Computed values

compound, space group, system, method, V/N [Å^3/atom], experiment
Au1 Mg1 Pd2, C2/m, -, hybrid DFT (HSE06), 15.9, -
S1 Se4 Zn5, R3m, +2.4% (112̄0) biaxial strain, MACE-MPA-0+D3(BJ) (machine-learned potential), 22.8, -
Ag3BiTe4, I4/mmm, -, DFT (PBEsol), 26.0, -
Be1 Ca1 Se2, I4̄2d, -, PET-OMAD-S (machine-learned potential), 21.3, -
Be1 Na1 Sb1, P6₃/mmc, -, PET-OMat-S+D3(BJ) (machine-learned potential), 21.8, volume = 23.10 Å³/atom (diffraction)
Hf3 Pd2 Ti1, P4mm, -0.8% (001) biaxial strain, HSE12s, 18.6, -
Ta2NiPdAl2, C2/m, -, DFT (r2SCAN), 14.6, -
Ge1 Si1 Ti2 W2, P4mm, -, DFT (r2SCAN), 15.9, -